Compound; Space group; Case; measured; Method; Remark; Result
Sn3Cd2S5; C2/m, No. 12; -; -; r2SCAN meta-GGA; -; average distance between Sn and its 6 nearest neighbours 2.885 angstrom
VCrB2; Amm2, No. 38; -; -; optB86b-vdW; -; density of states N(E) averaged over approximately EF ± 0.4 eV 0.544 states/eV per atom
Ti2NbSb; P4/mmm, No. 123; (110) face, 9.7 Å thick film; -; HSE06 hybrid DFT; -; work function φ 4.28 eV
HfMoCN; P31m, No. 157; In_Mo (3-fold site), 1 out of 9; -; HSE06 hybrid DFT; -; substitutional energy 1.57 eV
Tl2Pd3Se4; Fmmm, No. 69; (001) face, 12.0 Å thick film; -; r2SCAN meta-GGA; -; valence band maximum below the vacuum level 4.76 eV
Ca2RhPd; Fm-3m, No. 225; Ca_Pd (q = 0), 32-atom supercell, referenced to the pure elements; -; DFT (PBEsol); -; formation enthalpy 1.30 eV
Sc3CoRh2Pt6; C2/m; -; -; DFT (PBEsol); -; heat of formation -0.87 eV atom⁻¹
stishovite (SiO2); -; -; optical gap = 8.75 eV (single crystal, 290 K, optical absorption threshold); DFT (PBEsol); -; computed bandgap energy 5.32 eV
KRbCl4F2; P4/mmm, No. 123; -; -; DFT (PBEsol); -; mixing enthalpy with respect to P4/mmm RbCl2F and P4/mmm KCl2F 4.241 meV/atom
ZrNi2In5; I4/mmm; -; -; HSE06 hybrid DFT; -; density of states N(E) averaged over approximately EF ± 0.2 eV 0.291 states/eV per atom
KRbMnF5; Pmmm; -; -; HSE06 hybrid DFT; doubtful: the cell and its end members may not have kept one structure; mixing enthalpy with respect to P4/mmm Rb2MnF5 and P4/mmm K2MnF5 -0.196 meV/atom
Na4OI2; I4/mmm, No. 139; (100) face, 4.6 Å thick film; -; HSE06 hybrid DFT; -; electron affinity (EA) 1.92 eV